crystal & space group & theory & result & experimental value \\
\hline
cubic GaS$_{8}$V$_{4}$ & - & rev-vdW-DF2 & lattice constant a 9.600 Å & a = 9.661 Å (300 K, X-ray powder diffraction) \\
beryllium telluride & F-43m & r2SCAN+rVV10 & lattice constant a 5.638 Å & a = 5.6 Å (zincblende) \\
B2 IrLu & Pm-3m & r2SCAN meta-GGA & lattice constant a 3.335 Å & a = 3.332 Å (diffraction) \\
Pb2Nb2O3(SeO3)4 & C2/c & optB86b-vdW & lattice constant a 26.694 Å; lattice constant b 7.027 Å; lattice constant c 7.691 Å; cell angle β 94.01 degrees & - \\
AgCs$_{2}$F$_{4}$ & Cmce & optB88-vdW & lattice constant a 14.433 Å; lattice constant b 6.406 Å; lattice constant c 6.405 Å & - \\
scheelite YLF & - & r2SCAN meta-GGA & lattice constant a 5.162 Å; lattice constant c 10.727 Å & a = 5.155 Å (scheelite, single crystal) \\
seligmannite (AsCuPbS$_{3}$) & - & revPBE & lattice constant a 7.743 Å; lattice constant b 8.389 Å; lattice constant c 9.320 Å & a = 7.634 Å (X-ray back-reflection, on the paper's own axes) \\
silver orthoperiodate & R-3c & PBE0 & lattice constant a 5.964 Å; lattice constant c 32.429 Å & a = 5.937, c = 32.147 Å (diffraction) \\